Calculated properties

Within PBEsol, Ir substituting for Sn in SrSnO3 [Imma] (1 in 6) is found to have a lattice constant a of 5.671 Å, a lattice constant b of 8.017 Å, a lattice constant c of 5.746 Å, a mean distance from the doped site to its 6 nearest neighbours of 2.020 Å and a change in volume per atom of -1.317 %.
Within PBEsol, Ti substituting for Np in NpN [Fm-3m] (1 in 16) is found to have a lattice constant a of 4.758 Å, a mean distance from the doped site to its 6 nearest neighbours of 2.245 Å and a change in volume per atom of -2.243 %.
The Cl_I defect (site 1 of 2) in orthorhombic caesium chromium triiodide [#60] (sublattice concentration 1/24) was studied in PBEsol, where its lattice constant a equals 7.941 Å, its lattice constant b equals 13.81 Å, its lattice constant c equals 6.665 Å, its mean distance from the doped site to its 2 nearest neighbours equals 2.431 Å and its change in volume per atom equals -0.676 %.
Si substituting for As in AsOF [Cc] (1 in 12) was studied in r2SCAN+rVV10, where its lattice constant a equals 4.539 Å, its lattice constant b equals 9.204 Å, its lattice constant c equals 4.580 Å, its mean distance from the doped site to its 3 nearest neighbours equals 1.631 Å and its change in volume per atom equals 0.394 %.
Within r2SCAN, monoclinic Sr3GaSb3 [#14] is found to have a lattice constant a of 11.80 Å, a lattice constant b of 14.59 Å, a lattice constant c of 13.55 Å and a β of the conventional cell of 125.0 °. When it is measured, b = 14.509 Å (diffraction, on the paper's own axes).
The N_C defect (site 1 of 2) in hexagonal Ti4C3Bi [#194] (16.7% N-doped) was studied in r2SCAN, where its lattice constant a equals 3.159 Å, its lattice constant c equals 23.70 Å, its mean distance from the doped site to its 6 nearest neighbours equals 2.175 Å and its change in volume per atom equals -0.796 %.
Within r2SCAN, the Co_Zn defect in tetragonal Ni6Zn2N [#123] (sublattice concentration 1/8) is found to have a lattice constant a of 3.684 Å, a lattice constant c of 7.044 Å, a mean distance from the doped site to its 12 nearest neighbours of 2.548 Å and a change in volume per atom of 0.064 %.
Within r2SCAN, PdAu8 [I4/mmm] is found to have a lattice constant a of 8.679 Å, a lattice constant c of 4.110 Å, a density of 18.05 g/cm³, a mean distance to the nearest neighbour of 2.870 Å and a shortest distance between two atoms of 2.861 Å.
La2InGe2 [P4/mbm] was studied in r2SCAN, where its lattice constant a equals 7.712 Å and its lattice constant c equals 4.455 Å.
Within r2SCAN, Mo substituting for Ta in TaNbSi [Fmmm] (1 in 12) is found to have a lattice constant a of 5.076 Å, a lattice constant b of 8.710 Å, a lattice constant c of 8.733 Å, a mean distance from the doped site to its 15 nearest neighbours of 3.012 Å and a change in volume per atom of -0.409 %.
tetragonal Pt5InBi [#123] was studied in r2SCAN, where its lattice constant a equals 4.022 Å and its lattice constant c equals 7.862 Å.
Pt substituting for Fe (site 3 of 3) in Fe3Co2Pd [P4/mmm] (8.33% Pt) was studied in PBEsol, where its lattice constant a equals 2.703 Å, its lattice constant c equals 19.53 Å, its mean distance from the doped site to its 14 nearest neighbours equals 2.683 Å and its change in volume per atom equals 1.421 %.
Within PBEsol, the Te_B defect in cubic yttrium hexaboride [#221] (sublattice concentration 1/24) is found to have a lattice constant a of 4.215 Å, a mean distance from the doped site to its 5 nearest neighbours of 2.372 Å and a change in volume per atom of 10.52 %.
Within r2SCAN, tetragonal BiSO [#139] is found to have a lattice constant a of 3.929 Å and a lattice constant c of 14.69 Å.
Within r2SCAN, the Pb_Al defect in perovskite Ti3AlC (sublattice concentration 1/8) is found to have a lattice constant a of 4.178 Å, a mean distance from the doped site to its 12 nearest neighbours of 3.015 Å and a change in volume per atom of 0.793 %.
Within PBEsol, Ge substituting for Al (site 2 of 2) in InAlN2 [P3m1] (under -0.75% of biaxial strain in the (0001) plane (on the ordered crystal's own axes), 1 in 8) is found to have a lattice constant a of 3.287 Å, a lattice constant c of 11.01 Å, a mean distance from the doped site to its 4 nearest neighbours of 1.952 Å and a change in volume per atom of 0.904 %.